When Ca3Ni2O6 [I4/mmm] is calculated with r²SCAN, the magnetic moment per atom is 0.18 μB per atom.

We ran r²SCAN on Ba6FeCoC8 [P-1, no. 2] and found that its magnetic moment per atom is 0.08 μB per atom.

When Cs2InCrI3Cl3 [Fmm2, no. 42] is calculated with GGA-PBEsol, the magnetic moment per atom is 0.30 μB per atom.

We ran DFT-LDA on a (11-20) film of TiV2C2 (about 7 Å thick (on the ordered crystal's own axes), with Mo for the outermost Ti) and found that its magnetic moment per atom is 0.04 μB per atom.

We ran GGA-PBEsol on the (110) surface plane of CeAl [Cmcm, no. 63] (slab thickness = 14.4 Å) and found that its magnetic moment per atom is 0.40 μB per atom.

When MnPtGe [P-6m2] is calculated with MS-B86bl, the magnetic moment per atom is 1.26 μB per atom. Experiment gives MnPtGe (P-62c) a saturation moment per atom of 1.1 μB (powder, 1.8 K, SQUID magnetometry).

When a (110) film of Cs2TlVF6 (≈13-Å-thick layer) is calculated with r²SCAN, the magnetic moment per atom is 0.20 μB per atom.

When the (110) surface plane of NiBiO4 [I4_1md, no. 109] (slab thickness = 7.1 Å) is calculated with GGA-PBEsol, the magnetic moment per atom is 0.06 μB per atom.

When the (11-20) surface plane of Ti4CrAlN2 [P-6m2, no. 187] (slab thickness = 7.3 Å) is calculated with GGA-PBEsol, the magnetic moment per atom is 0.00 μB per atom.

We ran GGA-PBEsol on HfTaNb2Ni4Si8 [I4mm, no. 107] and found that its magnetic moment per atom is 0.03 μB per atom.

We ran PBEsol+SOC on the (001) surface of LiUN2 [I41/amd] (11.0 Å film) and found that its magnetic moment per atom is 0.20 μB per atom.

When the (101) surface plane of Ti4NiGe3 [I4/mcm, no. 140] (slab thickness = 11.0 Å) is calculated with HISS, the magnetic moment per atom is 0.55 μB per atom.

When CoPtCu4Al [Pm, no. 6] is calculated with HSE (remark: doubtful: the cell isn't fully relaxed), the magnetic moment per atom is 0.34 μB per atom.

We ran r2SCAN+D3(BJ)-ATM on Rb2TiF5 [Immm, no. 71] and found that its magnetic moment per atom is 0.12 μB per atom.

When the (10-10) surface plane of NiRhF6 [R-3, no. 148] (slab thickness = 4.3 Å) is calculated with r2SCAN+rVV10, the magnetic moment per atom is 0.38 μB per atom.

When a (11-20) film of In2AuCoSb2 (about 9 Å thick (on the ordered crystal's own axes), with Ag for the outermost In) is calculated with GGA-PBEsol, the magnetic moment per atom is 0.07 μB per atom.

When Zr4FeRu3Co16 [P-43m, no. 215] is calculated with r²SCAN, the magnetic moment per atom is 1.34 μB per atom.

We ran GGA-PBEsol on the (100) surface of Sr2MnO3F [P4/nmm] (7.6 Å film) (remark: not the ground state) and found that its magnetic moment per atom is 0.57 μB per atom.

We ran GGA-PBEsol on the (110) surface plane of Fe4CoPd2Ni [P4mm, no. 99] (slab thickness = 5.6 Å) and found that its magnetic moment per atom is 1.84 μB per atom.

When Cu2Ru3O8 [C2/m] is calculated with r2SCAN+rVV10, the magnetic moment per atom is 0.15 μB per atom.

We ran r²SCAN on the (001) surface plane of MnFe2 [Fmmm, no. 69] (slab thickness = 6.0 Å) and found that its magnetic moment per atom is 1.99 μB per atom.

When the (110) surface of MnCoGa [I4mm] (4.2 Å film) is calculated with r²SCAN, the magnetic moment per atom is 1.67 μB per atom.

When the (100) surface plane of UAsS [P4/nmm, no. 129] (slab thickness = 3.8 Å) is calculated with HSE, the magnetic moment per atom is 0.67 μB per atom.

When Mn2Au3Al [P4mm, no. 99] is calculated with GGA-PBEsol, the magnetic moment per atom is 1.34 μB per atom.

We ran AM05 on a (110) film of MnAu2Zn (thickness ~9 Å, Pd replacing the outermost Au atoms) and found that its magnetic moment per atom is 1.06 μB per atom.

We ran GGA-PBEsol on the (100) surface plane of V2Pd5 [C2/c, no. 15] (slab thickness = 12.1 Å) and found that its magnetic moment per atom is 0.27 μB per atom.

We ran GGA-PBEsol on a (110) film of MnFe2PdNi2 (about 7 Å thick (on the ordered crystal's own axes), with Pt for the outermost Mn) and found that its magnetic moment per atom is 1.54 μB per atom.

When FeRh4Si2 [R-3m, no. 166] is calculated with r²SCAN, the magnetic moment per atom is 0.60 μB per atom.

When LaScMn6Rh6P8 [P-6m2, no. 187] is calculated with OFR2, the magnetic moment per atom is 0.32 μB per atom.

When the (100) surface plane of FeNi4Al [C2/m, no. 12] (slab thickness = 3.8 Å) is calculated with PBEsol+SOC, the magnetic moment per atom is 0.81 μB per atom.

When SrNi2F6 [P-31m] is calculated with GGA-PBEsol, the magnetic moment per atom is 0.44 μB per atom.

We ran HSE on Mg2ZnNiO4 [Pm, no. 6] and found that its magnetic moment per atom is 0.25 μB per atom.